r2SCAN+D3(BJ) predicts that orthorhombic Cd2AlPO2 (Cmc21, #36) (remark: doubtful) has a reciprocal of the direction-averaged inverse hole effective mass of 0.990 m₀. MACE-MPA-0 (machine-learned potential) predicts that rhombohedral Lu2PtAl3 intermetallic (R-3m, #166) (remark: without LO-TO splitting) has a highest optical phonon frequency at Γ of 369 cm⁻¹. GGA-PBEsol predicts that tetragonal LaAuGa3 intermetallic (I4mm, #107) (using the LaNiGa3 cell parameters) has a c-axis resistivity–mean free path product of 20.80 10⁻¹⁶ Ω m². r2SCAN+D3(BJ) gives CsRbSrS2O8 (R3m) (on the lattice of CsRbSrSe2O8) a frequency of the lowest Γ-point optical mode (negative values denote imaginary frequencies) of -52.01 cm⁻¹, a one-third of the trace of the high-frequency dielectric tensor of 2.455, an isotropically averaged refractive index n(λ → ∞) of 1.567 and an optical birefringence (extraordinary minus ordinary) of -0.016. PET-OMat-S (machine-learned potential) predicts that tetragonal zirconium titanium molybdenum germanide ZrTi2MoGe2 (P4mm, #99) has a B0 of 138 GPa. Experiment gives CaSnO3 (Pm-3m) a volume of 10.97 Å³/atom (diffraction). PBEsol+D3 predicts that post-perovskite CaSnO3 has an atomic volume of 12.2 Å3/atom. r²SCAN predicts that cubic calcium zinc gallium oxide CaZnGa4O8 (F-43m, #216) has a mixing enthalpy with respect to Fd-3m ZnGa2O4 and Fd-3m CaGa2O4 of 17.35 meV/atom. GFN1-xTB (tight binding) gives CuPt-ordered GaAlAs2 (at 1 GPa) an atomic volume of 22.5 Å3/atom. r2SCAN+D3(BJ) gives rhombohedral Bi2Te3 (R-3m, #166) (uniaxial strain ∥ [11-20]: -1.5%) an E(ε) − E(0) of 1.281 meV/atom and an applied uniaxial stress (σ > 0 for tension) of -0.786 GPa. GGA-PBEsol gives monoclinic calcium zinc fluoride CaZnF5 (C2/c, #15) an elastic-constant Debye temperature TD of 369.6 K. GGA-PBEsol gives tetragonal Na6S2Se (I4/mmm, #139) an atomic volume of 23.9 Å3/atom. r²SCAN predicts that tetragonal TaHfRu6 intermetallic (P4/mmm, #123) has a formation energy per atom of -0.20 eV atom⁻¹.